When tetragonal Sr5MgGa4 in P4/mmm is calculated with r²SCAN, the volume is 30.6 Å³/atom.

When orthorhombic BaSrCa in Fmm2 is calculated with r²SCAN, the volume is 55.6 Å³/atom.

When rhombohedral Pt3Cu in R-3m is calculated with r²SCAN, the volume is 14.5 Å³/atom.

When monoclinic CsNp(SO4)2 in P2_1/c is calculated with r2SCAN+U, the volume is 15.5 Å³/atom. Experiment gives it a volume of 15.29 Å³/atom (296 K, diffraction).

When monoclinic Sr2Cu2Ga in C2/c is calculated with r²SCAN, the volume is 24.1 Å³/atom.

When monoclinic PdRh2Te6 in C2/m is calculated with r2SCAN+rVV10, the volume is 24.4 Å³/atom.

When tetragonal KTl2CeOF5 in I4mm is calculated with r²SCAN, the volume is 20.9 Å³/atom.

We ran r²SCAN on orthorhombic Ba2GeSi in Amm2 and found that its volume is 32.4 Å³/atom.

When triclinic C10H9ClN4S in P-1 is calculated with r2SCAN+rVV10, the volume is 10.9 Å³/atom.

We ran r²SCAN on SrCu2AlSe4 in I-42m and found that its volume is 22.7 Å³/atom.

We ran r²SCAN on tetragonal La2MnIr3P4 in P-4m2 and found that its volume is 17.3 Å³/atom.

When monoclinic potassium tetrathionate (KS2O3) in Cc is calculated with r²SCAN, the volume is 18.3 Å³/atom. Experimentally, it has a volume of 18.19 Å³/atom (diffraction).

When trigonal Ho7Co6Sn23 in P-3m1 is calculated with r²SCAN, the volume is 22.0 Å³/atom. When it is measured, the volume is 21.85 Å³/atom (diffraction).

We ran r²SCAN on RhIrPt in P4/nmm and found that its volume is 14.4 Å³/atom.

We ran r2SCAN+U on orthorhombic K2Co2F7 in Ama2 and found that its volume is 14.1 Å³/atom.

We ran r²SCAN on hexagonal Hf4ZnInC2 in P-6m2 and found that its volume is 17.0 Å³/atom.

We ran r2SCAN+rVV10 on Sr2BiAlSe5 in Cmc21 and found that its volume is 27.3 Å³/atom.

We ran r²SCAN on tetragonal Ni3Pt4Sb in I4/mmm and found that its volume is 14.2 Å³/atom.

When Sr2PdPtAl4 in Amm2 is calculated with r²SCAN, the volume is 22.4 Å³/atom.

We ran r²SCAN on orthorhombic Ca3InN3 in Cmcm and found that its volume is 17.1 Å³/atom.

We ran r²SCAN on tetragonal PdPtSn4 in P4/mmm and found that its volume is 22.6 Å³/atom.

We ran r²SCAN on tetragonal Ta3Ru in P4/mmm and found that its volume is 16.8 Å³/atom.

We ran r2SCAN+rVV10 on NaLiPaI6 in P-31c and found that its volume is 38.6 Å³/atom.

We ran r2SCAN+U+rVV10 on trigonal Mn3I7Br in P3m1 and found that its volume is 33.4 Å³/atom.